{"compound": "In2AlP2As", "space_group": "P3m1", "system": "(0001) biaxial strain, ε = -4.5%", "method": "PET-MAD-S 1.6 (machine-learned potential)", "strain energy [meV atom⁻¹]": 47.22, "mean biaxial stress (tension positive) [GPa]": -7.267}
{"compound": "ordered Mg0.5Hg0.5Te", "space_group": "I-42d", "system": "at p = 2 GPa", "method": "HSE06", "calculated band-gap energy [eV]": 1.8}
{"compound": "KAu3S2", "space_group": "P-3m1", "method": "r²SCAN", "calculated band-gap energy [eV]": 1.9}
{"compound": "OsHBr6", "space_group": "C2/m", "system": "at p = 2 GPa", "method": "r²SCAN", "net spin moment [μ_B/atom]": 0.0}
{"compound": "Cs2KLuCl6", "space_group": "Fm-3m", "method": "optB88-vdW", "calculated band-gap energy [eV]": 5.2}
{"compound": "NbTe2", "space_group": "R3m", "method": "rVV10", "volume [Å3/atom]": 28, "experimental value": "NbTe2 (C2/m): volume = 26.20 Å³/atom (diffraction)"}
{"compound": "Mo2NiSi2", "space_group": "P4/mbm", "method": "r²SCAN", "remark": "doubtful", "ab-plane electron-phonon resistivity at 300 K [μΩ·cm]": 111.5, "phonon-induced electrical resistivity in the c direction at 300 K [μΩ·cm]": 69.93, "electron-phonon interaction constant lambda": 0.360, "conduction-electron mean free path at 300 K [nm]": 3.083}
{"compound": "IrPS", "space_group": "Pmn21", "method": "r²SCAN", "ΔEf [eV atom⁻¹]": -0.8}
{"compound": "Nb2N", "space_group": "P42/mnm", "method": "r²SCAN", "volume [Å3/atom]": 14}
{"compound": "MoS3", "space_group": "Imma", "method": "PBEsol", "calculated band-gap energy [eV]": 0.0}
{"compound": "Pt3Ni2Au", "space_group": "P4/mmm", "system": "at p = 7.5 GPa", "method": "r²SCAN", "remark": "doubtful; without LO-TO splitting", "highest Γ-point phonon frequency [cm-1]": 259}
{"compound": "B2NP", "space_group": "I-42d", "system": "-2% axial strain in the [100] direction", "method": "HSE06", "calculated minimum direct energy gap [eV]": 3.336}